Calculated properties

Compound & Space group & Case & Theory & Remark & Result & experimental value \\
\hline
Co2GaSn & P4/mmm & at 3 GPa & PBE & - & net magnetic moment 0.34 μB per atom & - \\
monoclinic ordered W$_{0.5}$Mo$_{0.5}$O$_{2}$ & No. 8 & at a pressure of 4 GPa & PBE+D3(BJ) & - & calculated smallest direct gap 1.313 eV & - \\
C15 ZrV2 & Fd-3m & +1.2% biaxial strain in the (001) plane & LDA & - & volume 15.6 Å³ per atom & unstrained ZrV2 (Fd-3m): volume = 17.01 Å³/atom (diffraction) \\
trigonal TiTa$_{2}$AlCo$_{8}$ & No. 156 & - & rev-vdW-DF2 & - & density of states within about 0.4 eV of the Fermi level 1.258 states/eV per atom; spin polarisation near the Fermi level -11.08 %; largest spin moment on one atom 0.477 μB & - \\
BaCo2As2 & I4/mmm & +4.5% biaxial strain in the (001) plane & LAK & - & calculated band gap 0.00 eV & unstrained BaCo2As2 (I4/mmm): band gap = 0 eV (metallic, no gap) \\
orthorhombic TaWCN & No. 25 & - & PW91 & - & density of states within about 0.2 eV of the Fermi level 0.093 states/eV per atom & - \\
monoclinic WO$_{3}$ & No. 14 & - & PBEsol & doubtful & lattice constant a 7.619 Å; lattice constant b 7.500 Å & a = 7.297, b = 7.528, c = 7.68 Å (monoclinic, powder, P21/n setting, XRD Rietveld refinement, on the paper's own axes) \\
orthorhombic ordered Ga$_{0.75}$Al$_{0.25}$P$_{0.25}$As$_{0.75}$ & No. 38 & [010] axis strained uniaxially by -1.6% & LDA & - & hole mass (harmonic mean over directions) 0.148 m_e; energy relative to the unstrained cell 2.166 meV/atom; uniaxial stress, positive in tension -2.038 GPa & - \\